Simulation summary

Pt8Cu (I4/mmm) was studied in EAM (force field), where its volume equals 14.5 Å³ per atom. Measurements on YAlO3 (P63/mmc) at ambient pressure find a volume of 12.34 Å³/atom (diffraction). Within PET-OMat-S (machine-learned potential), YAP (yttrium orthoaluminate) (P = 6 GPa) is found to have a volume of 10.1 Å³ per atom. Within CHGNet 0.3.0 (machine-learned potential), NbV3Ni8 (Immm) (under biaxial strain of +1% in the (001) plane) is found to have a volume of 12.1 Å³ per atom. Within GGA-PBEsol, Pd3PtAs8 (R-3) is found to have a volume of 17.9 Å³ per atom. YSc2InN (P4/mmm) was studied in PET-MAD-S 1.6 (machine-learned potential), where its volume equals 19.4 Å³ per atom. Experiment gives unstrained CuInS2 (I-42d) a volume of 21.20 Å³/atom (diffraction). Within GGA-PBEsol, roquesite (copper indium sulfide) (under biaxial strain of -1% in the (100) plane) is found to have a volume of 20.6 Å³ per atom. Within PET-OMAD-S (machine-learned potential), Mg4SiGe (R-3m) is found to have a volume of 21.2 Å³ per atom. Within GFN1-xTB (tight binding), Ag2PbBr4 (C2/m) is found to have a volume of 30.2 Å³ per atom. LuBiO3 (R-3) was studied in r²SCAN, where its volume equals 14.9 Å³ per atom. Ga3In2P4Sb (Imm2) was studied in r²SCAN, where its volume equals 24.0 Å³ per atom. Si3GeSn2 (I-4m2) (under biaxial strain of +3% in the (001) plane) was studied in GGA-PBEsol, where its volume equals 25.8 Å³ per atom. In experiments on unstrained Sn (Fd-3m), the volume is 34.19 Å³/atom (diffraction). alpha-tin (Fd-3m) (uniaxially strained by -3% along [110]) was studied in GGA-PBEsol, where its volume equals 34.4 Å³ per atom. Sn2AsS (R-3m) was studied in HSE, where its volume equals 23.8 Å³ per atom. Al2PAs (P3m1) (under biaxial strain of -1.2% in the (0001) plane) was studied in GFN1-xTB (tight binding), where its volume equals 21.1 Å³ per atom. CdAu5Al (P4/mmm) was studied in PET-OMat-S (machine-learned potential), where its volume equals 18.7 Å³ per atom. CaCo2Si2 (I4/mmm) was studied in HSE, where its volume equals 14.7 Å³ per atom.